1. C1b MnNiSb: r2SCAN0 mean atomic volume 17 Å^3/atom [expt.: volume 17.16 Å³/atom (diffraction)]
2. Heusler Cu2MnIn: rVV10 mean atomic volume 15 Å^3/atom [expt.: volume 14.80 Å³/atom (diffraction)]
3. orthorhombic Ta3N5: HSEsol mean atomic volume 13 Å^3/atom [expt.: volume 12.73 Å³/atom (diffraction)]
4. CaTe2O5 (space group P21/c): PBE+D3 mean atomic volume 17 Å^3/atom [expt.: volume 16.87 Å³/atom (293 K, diffraction)]
5. rhodochrosite (MnCO3): revPBE mean atomic volume 11 Å^3/atom [expt.: volume 10.28 Å³/atom (diffraction)]
6. GdCd4O(BO3)3 (space group Cm): BLYP mean atomic volume 13 Å^3/atom [expt.: volume 12.04 Å³/atom (293 K, diffraction)]
7. Na2SO3 (space group P-3): PBE+D3 mean atomic volume 13 Å^3/atom [expt.: volume 13.10 Å³/atom (diffraction)]
8. infinite-layer LaNiO2: r2SCAN+D3 mean atomic volume 13 Å^3/atom
9. Heusler Ni2VSn: PBE+D3 mean atomic volume 13 Å^3/atom [expt.: volume 13.74 Å³/atom (diffraction)]
10. TiB (space group Pnma): vdW-DF-cx mean atomic volume 10 Å^3/atom [expt.: volume 10.67 Å³/atom (diffraction)]
11. perovskite KMgF3: BEEF-vdW mean atomic volume 14 Å^3/atom [expt.: volume 12.67 Å³/atom (diffraction)]
12. CsCl-type TmAu (space group Pm-3m): MS2 mean atomic volume 21 Å^3/atom [expt.: volume 21.80 Å³/atom (diffraction)]
13. Ba2CuTeO6 (space group C2/m): GGA-PBE (remark: it relaxed far from the starting structure) mean atomic volume 15 Å^3/atom [expt.: Ba2CuTeO6 (I4/m): volume 13.50 Å³/atom (diffraction)]
14. zircon-type DyVO4: HSE mean atomic volume 13 Å^3/atom [expt.: volume 13.34 Å³/atom (diffraction)]
15. wurtzite GaN (space group P63mc): vdW-DF3-opt2 mean atomic volume 12 Å^3/atom [expt.: volume 11.52 Å³/atom (diffraction)]
16. RbTiO(PO4) (space group Pna21): rVV10 mean atomic volume 14 Å^3/atom [expt.: volume 14.00 Å³/atom (diffraction)]